Calculated properties

With PBEsol, we obtain for LaCuOSe [P4/nmm] (+2% uniaxial strain along [100]) a volume of 17.6 Å³/atom. Measurements on unstrained LaCuOSe (P4/nmm) find a volume of 18.19 Å³/atom (diffraction). Calculations on body-centered cubic Na with LDA yield a volume of 33.0 Å³/atom. In the lab, it shows a volume of 37.71 Å³/atom (5 K, diffraction). With PBEsol, we obtain for TiIr4Al [F-43m, No. 216] a volume of 15.6 Å³/atom. Calculations on BaAl4 [I4/mmm, No. 139] (-0.75% [001] uniaxial strain) with BLYP yield a volume of 25.5 Å³/atom. Calculations on SrMg2As2 [P-3m1] with LDA yield a volume of 24.1 Å³/atom. With PBEsol, we obtain for Ba2FeNbO6 [P4/mmm, No. 123] (-2% (110) biaxial strain) (remark: not the ground state) a volume of 12.8 Å³/atom. With r2SCAN, we obtain for In4GaAlAs6 [Cm, No. 8] (under an applied pressure of 1 GPa) a volume of 26.1 Å³/atom. Calculations on GaAl6As6P [R3m, No. 160] with PBE yield a volume of 23.2 Å³/atom. With MACE-MPA-0 (machine-learned potential), we obtain for GeSi5N8 [Pm, No. 6] a volume of 10.9 Å³/atom. Calculations on GeSi2O6 [C222] (-2% biaxial strain in the (100) plane) with PET-OMat-S (machine-learned potential) yield a volume of 14.6 Å³/atom. With SevenNet-l3i5 (machine-learned potential), we obtain for Cu2SnS3 [Cm, No. 8] (-1% [100] uniaxial strain) a volume of 20.6 Å³/atom. Experimentally, unstrained Cu2SnS3 (Cc) has a volume of 20.11 Å³/atom (diffraction). With r2SCAN, we obtain for Y2HgP2Br2 [R3m, No. 160] a volume of 29.7 Å³/atom.